DFT results

| Crystal | Space group | Case | observed | Theory | Remark | Result |
|---|---|---|---|---|---|---|
| In2CTe | R-3m | under 0.5 GPa | - | PBE | - | a-axis lattice constant 3.684 Å; c 21.22 Å; mass density 7.372 g/cc; mean nearest-neighbor separation 2.623 Å; shortest In nearest-neighbour distance 2.446 Å; distance from indium to the furthest atom in its first coordination sphere 2.446 Å |
| In8N7Sb | Cm | - | - | SevenNet-l3i5 (machine-learned potential) | - | lowest ω_opt(Γ) (< 0 if imaginary) 29.88 cm-1 |
| ordered Sn0.5Si2.5Ge2C | Cm | - | - | GFN1-xTB (tight binding) | - | DOS within ~0.4 eV of E_F 0.091 states/eV per atom |
| wurtzite AlSb | P63mc | - | AlSb (F-43m): bulk modulus = 59.2 GPa (298 K, adiabatic) | LDA | - | incompressibility 56 GPa |
| ordered Si0.625Ge0.375 | P-43m | under 1.5 GPa | - | PET-MAD-S 1.6 (machine-learned potential) | - | V/N 20.7 Å^3/atom |
| ordered In0.75Ga0.25Te0.5Se0.5 | F222 | - | - | MACE-MPA-0 (machine-learned potential) | - | lowest ω_opt(Γ) (< 0 if imaginary) -53.70 cm-1 |
| SbBP2 | R3m | at 4.5 GPa | - | TPSS | - | Fermi-level density of states 0.241 states/eV per atom; average band velocity magnitude at E_F 13.09 10⁵ m/s |
| KTlI2 | P4/mmm | - | - | PBE | - | V/N 40.1 Å^3/atom |
| Lu3CuS3Te2 | P-62m | +3% biaxial strain in the (10-10) plane, other dimensions held | - | PBEsol+D3 | - | hole effective mass (harmonic mean over directions) 0.743 m_0 |
| Sr2TiVTe6 | P-3m1 | - | - | PBE | - | DOS within ~0.2 eV of E_F 0.884 states/eV per atom; spin polarization P close to the Fermi level 43.75 %; largest local magnetic moment (spin contribution) 1.611 μB |
| Ba2PCl | R-3m | +1.5% [1-100] uniaxial strain | - | PBE | - | lowest ω_opt(Γ) (< 0 if imaginary) 69.07 cm-1 |
| HoFeCrSi2 | Pbcm | - | - | PBE | - | enthalpy of formation -0.39 eV/atom |
| zirconium oxide (ZrO2) | P42/nmc | - | - | PBEsol | - | E − E_fluorite -21.37 meV atom⁻¹ |
| SiSn | R3m | -3% biaxial strain in the (0001) plane, other dimensions held | - | PET-OMat-S (machine-learned potential) | - | elastic strain energy 22.51 meV atom⁻¹; average in-plane stress (σ_xx + σ_yy)/2 (tensile > 0) -4.621 GPa |
| ordered Si0.5Ge0.5O2 | Cmmm | - | - | HSE06 | - | theoretical band gap 4.70 eV |
| elemental tin (Sn) | Ia-3 | - | Sn (I41/amd): volume = 27.06 Å³/atom (298 K, diffraction) | rev-vdW-DF2 | - | V/N 34.0 Å^3/atom |
| ordered GaP0.6As0.4 | R3m | -1.5% [1-100] uniaxial strain | - | PBE | - | hole effective mass (harmonic mean over directions) 0.148 m_0; elastic strain energy 1.945 meV atom⁻¹; uniaxial stress (tension positive) -1.819 GPa |
| nickel(II) metavanadate (NiV2O6) | P-1 | -1% [001] uniaxial strain | - | PET-OMat-S (machine-learned potential) | - | elastic strain energy 0.474 meV atom⁻¹; uniaxial stress (tension positive) -1.330 GPa |
| PbAl2HfO6 | P4/mmm | - | - | r2SCAN | - | V/N 10.1 Å^3/atom |
| NbV2MoS6 | R3 | +1.5% biaxial strain parallel to (0001), zero out-of-plane strain | - | PBE | doubtful | net magnetic moment μ 0.09 μ_B/atom |
| ordered Ge1.5Si1.5N4 | Pm | - | - | PBE+D3(BJ) | - | theoretical band gap 3.13 eV |
| NiCu2 | I4/mmm | - | - | rev-vdW-DF2 | - | theoretical band gap 0.00 eV |
| LaYTaNbO8 | P2 | - | - | HSE06 | - | theoretical band gap 5.04 eV |
| double perovskite Cs2AgAsCl6 | Fm-3m | -1.2% [001] uniaxial strain | - | PET-MAD-S 1.6 (machine-learned potential) | - | V/N 28.3 Å^3/atom |
| CoIr2NiSi4 | Pm | under 12 GPa | - | PET-OMat-S (machine-learned potential) | - | V/N 12.6 Å^3/atom |
| 3C-carborundum | F-43m | +0.5% (111) biaxial strain | unstrained SiC (3C (zinc blende), F-43m): highest zone-centre phonon = 797.5 cm⁻¹ (292 K, FTIR reflectance) | PBEsol | without LO-TO splitting | highest phonon wavenumber at q = 0 (without LO–TO splitting) 783 cm-1 |
| HfZr2TiO8 | Pm | +1% uniaxial strain along [001] | - | PBEsol | - | hole effective mass (harmonic mean over directions) 2.696 m_0; elastic strain energy 0.232 meV atom⁻¹; uniaxial stress (tension positive) 0.408 GPa |
| tricadmium diphosphide (Cd3P2) | Ia-3 | - | Cd3P2 (Pn-3m): volume = 22.25 Å³/atom (diffraction) | PET-OMat-S (machine-learned potential) | - | V/N 24.4 Å^3/atom |
| ordered Mg0.375Zn0.625O | P3m1 | +2% (11-20) biaxial strain | - | PBEsol | - | hole effective mass (harmonic mean over directions) 0.729 m_0; elastic strain energy 5.269 meV atom⁻¹; average in-plane stress (σ_xx + σ_yy)/2 (tensile > 0) 3.782 GPa |
| ordered Cd0.5Zn0.5SnO3 | R3 | - | - | MACE-MPA-0+D3(BJ) (machine-learned potential) | - | C44 25.41 GPa; ν_H 0.363; longitudinal acoustic velocity (polycrystalline average) 5.404 km/s; polycrystalline transverse sound velocity 2.507 km/s; Debye temperature derived from elastic moduli 363.5 K |
| SnC | P63mc | - | - | r2SCAN | - | V/N 16.1 Å^3/atom |
| ZrRuN2 | P4/mmm | - | - | MACE-MPA-0 (machine-learned potential) | - | incompressibility 278 GPa |